How well do first-principles methods describe WO3 (P4/nmm)?

Lattice constant c
- calculated, DFT (LDA): 3.872 Å
- calculated, DFT-HSE06: 3.957 Å
- calculated, DFT-r2SCAN: 3.968 Å
- calculated, DFT-PBE: 3.994 Å
- calculated, DFT-PBEsol: 3.914 Å
- experiment: 3.915 Å (tetragonal, above 700 °C)

Volume
- calculated, DFT-PBE: 14.34 Å³/atom
- calculated, DFT-PBEsol: 13.94 Å³/atom
- calculated, LAK: 14.18 Å³/atom
- calculated, PW91: 14.25 Å³/atom
- calculated, optB88-vdW: 13.97 Å³/atom
- calculated, DFT-r2SCAN: 13.95 Å³/atom
- calculated, SevenNet-l3i5 (machine-learned potential): 14.46 Å³/atom
- calculated, DFT-HSE06: 13.88 Å³/atom
- calculated, PET-OMat-S (machine-learned potential): 14.35 Å³/atom
- calculated, SevenNet-0 (machine-learned potential): 14.45 Å³/atom
- calculated, HSE12: 13.78 Å³/atom
- calculated, DFT (LDA): 13.61 Å³/atom
- calculated, optB86b-vdW: 14.11 Å³/atom
- calculated, HSEsol: 13.58 Å³/atom
- experiment: 13.83 Å³/atom (diffraction)

Lattice constant a
- calculated, DFT (LDA): 5.305 Å
- calculated, DFT-r2SCAN: 5.327 Å
- calculated, DFT-PBE: 5.361 Å
- calculated, DFT-PBEsol: 5.338 Å
- calculated, DFT-HSE06: 5.28 Å
- experiment: 5.303 Å (diffraction)
- experiment: 5.25 Å (tetragonal, above 700 °C)